First-principles data

PbSn₄Se₅ (space group I4/mmm), -1.2% isotropic strain within the (001) plane by r²SCAN -> V/N 27.1 Å3/atom
NaCrWS₄ (space group P2/m) by GGA-PBEsol -> V/N 19.2 Å3/atom
SiGe (space group P3m1), -3% biaxial strain in the (11-20) plane by GGA-PBEsol -> V/N 20.6 Å3/atom
Hf₅CN₄ (space group R3̄m), +3% isotropic strain within the (0001) plane by GGA-PBE -> V/N 12.3 Å3/atom
KBeN (space group Cmce) by PET-MAD-S 1.6 (machine-learned potential) -> V/N 13.4 Å3/atom
KNaNiF4 (space group Fmm2), -1% biaxial strain in the (110) plane by PET-OMat-S+D3(BJ) (machine-learned potential) -> V/N 14.0 Å3/atom
Sr3Au2 (space group R-3) by PET-OMat-S (machine-learned potential) -> V/N 33.9 Å3/atom; vs lab value: volume = 32.59 Å³/atom (diffraction)
ordered NbAs₀.₁₂₅P₀.₈₇₅ (space group C2), uniaxial strain ε = +0.5% along [100] by GGA-PBE -> V/N 16.2 Å3/atom
Zn2CrNi3O8 (space group R-3m) by PBE+U -> V/N 10.5 Å3/atom
GaAlO₃ (space group Cm), -0.75% isotropic strain within the (100) plane by GGA-PBEsol -> V/N 9.9 Å3/atom
TiGeSi (space group F222), +1% isotropic strain within the (001) plane by GGA-PBE -> V/N 15.5 Å3/atom
ScCa2BiO6 (space group P4/mmm) by MACE-MPA-0 (machine-learned potential) -> V/N 14.3 Å3/atom
GeSn₃S₃Se₅ (space group P3m1) by rev-vdW-DF2 -> V/N 24.2 Å3/atom
Ga₃Al₃NAs₅ (space group Pmm2), +0.8% isotropic strain within the (001) plane by GFN1-xTB (tight binding) -> V/N 20.8 Å3/atom
GeSc₂SeTe₃ (space group Imm2), external pressure of 1 GPa by r²SCAN -> V/N 27.4 Å3/atom
Sn2BiNbO6 (space group P4/mmm) by GGA-PBEsol -> V/N 14.7 Å3/atom